First-principles data

According to RPA@r2SCAN, MgPtCuIn (space group F-43m, #216) has a formation energy from the elements of -0.46 eV per atom.
According to LAK, Ta5V (space group Cmmm) has a mean density of states in a window of roughly ±0.2 eV centred on EF of 1.303 states/eV per atom.
According to PET-MAD-S 1.6 (machine-learned potential), Rh₂PtCu₃ (space group Amm2, #38) (shear strain of +4.5% between the [100] and [010] directions) (remark: without LO-TO splitting) has a maximum zone-center phonon frequency (no LO-TO splitting) of 243 cm-1.
According to r2SCAN, ordered Hg₀.₄Zn₀.₆S₀.₂Te₀.₈ (space group R3m, #160) has a cell volume per atom of 29.3 Å³ per atom.
At the r2SCAN+rVV10 level, YAg₂Si₂ (space group I4/mmm, #139) shows a formation energy from the elements of -0.44 eV per atom.
At the LDA level, Ag₇Sn (space group Fm-3m, #225) (+1.5% biaxial strain parallel to (111), zero out-of-plane strain) shows a computed band-gap energy of 0.00 eV.
At the MS2 level, RbMg₄Sb₃ (space group P4/mmm, #123) shows an effective mass of electrons of 0.38 m_0.
According to HSE06, InNiSn (space group P4/nmm, #129) (remark: doubtful: it includes the strain energy of another functional's geometry) has a formation energy from the elements of -0.18 eV per atom.
According to PET-OMat-S (machine-learned potential), TaW2MoSi8 (space group Cmmm) has a cell volume per atom of 13.9 Å³ per atom.
According to SG4, NbAl (space group P-6m2, #187) has a mean density of states in a window of roughly ±0.2 eV centred on EF of 0.706 states/eV per atom and an average Fermi velocity of 4.739 10⁵ m/s.
At the HSE06+D3 level, Li2H6PtO6 (space group P-3) (-2.25% biaxial strain in the (0001) plane) shows a (0001) out-of-plane strain of 1.250 %.
At the PBEsol level, Al₇P₆As (space group R3m, #160) shows an effective mass of electrons of 0.32 m_0.
According to HSE06, KNa2TlBrCl3 (space group Pm) (+3% biaxial strain in the (001) plane) has a computed direct band gap of 4.718 eV, a strain energy of 4.449 meV per atom and a direction-averaged in-plane stress σip (positive for tension) of 0.799 GPa.
In the lab, MgTe (F-43m) shows a band gap of 3.5 eV (quoted in the Experimental column of Table 1). According to HSE06, zincblende MgTe has a computed band-gap energy of 3.26 eV.
According to MACE-MPA-0 (machine-learned potential), Ta₂MoCB₂ (space group Pm, #6) (remark: without LO-TO splitting) has a maximum zone-center phonon frequency (no LO-TO splitting) of 742 cm-1.
According to MACE-MPA-0+D3(BJ) (machine-learned potential), BaLa2TiO6 (space group R3) has a shear modulus (VRH average) of 35.00 GPa, a Young's modulus (Voigt–Reuss–Hill average) of 94.15 GPa, a stiffness matrix element C11 of 196.2 GPa, a stiffness matrix element C12 of 114.4 GPa, a stiffness matrix element C13 of 62.75 GPa and a stiffness matrix element C33 of 109.1 GPa.
At the rVV10 level, PdPtS₄ (space group P2/m, #10) shows a computed band-gap energy of 0.00 eV.
At the LDA (VWN) level, MgPd3Co2 (space group P-3m1) shows a net magnetization of 0.68 μB/atom.
In experiments on CaWO4 (I41/a), the volume is 13.03 Å³/atom (diffraction). According to optB88-vdW, CaWO4 (space group I41/a) has a cell volume per atom of 13.2 Å³ per atom.
At the r2SCAN level, Mg2AuZn3 (space group R-3m) shows a lowest zone-center optical phonon frequency (negative if imaginary) of 51.74 cm-1.
According to PBEsol, MoRh₂Cu (space group Pmmm, #47) has a room-temperature resistivity of 12.3 uOhm cm.
According to CHGNet 0.3.0 (machine-learned potential), Sr₂CuZnO₄ (space group P4/mmm, #123) (+2% biaxial strain parallel to (001), zero out-of-plane strain) has a lowest zone-center optical phonon frequency (negative if imaginary) of 43.43 cm-1.
At the HSE06+D3(BJ) level, YInS₃ (space group Cmc2₁, #36) (keeping the ScInS₃ lattice) shows a computed direct band gap of 2.789 eV.
At the PBEsol level, Sc2Ni4BCSi2 (space group Amm2) shows a bulk elastic modulus of 193 GPa.
At the r2SCAN level, Rb₂CaThO₄ (space group P2/m, #10) shows an effective mass of electrons of 0.67 m_0.
According to SOGGA11, Ag2RhO2F (space group P-3m1) has a formation energy from the elements of -0.34 eV per atom.
According to r2SCAN, ordered Mg₀.₂Cd₀.₄Hg₀.₄Se (space group I-4m2, #119) has an effective mass of electrons of 0.07 m_0.
According to LDA, MgPbCdCuTe₄ (space group P2/m, #10) has a mean density of states in a window of roughly ±0.2 eV centred on EF of 0.458 states/eV per atom.
According to BEEF-vdW, Y₄Zr₂CN₅ (space group C2/m, #12) has a computed band-gap energy of 0.00 eV.
At the r2SCAN level, α-Ti (space group P63/mmc) (-2% uniaxial strain along [0001]) shows an in-plane ρ0 × λ (⊥ c) of 12.07 10⁻¹⁶ Ω m², a c-axis resistivity scaling figure of merit (ρ0λ) of 10.61 10⁻¹⁶ Ω m², a strain energy of 3.235 meV per atom and a uniaxial stress σ (positive in tension) of -3.004 GPa.
At the PBEsol level, ordered Rb₀.₅Na₀.₅InBr₂ (space group P2/m, #10) shows a computed direct band gap of 2.068 eV.
At the LDA (VWN) level, Y3B2 (space group R-3m) (on the lattice of Y3C2) shows a mean density of states in a window of roughly ±0.2 eV centred on EF of 1.164 states/eV per atom.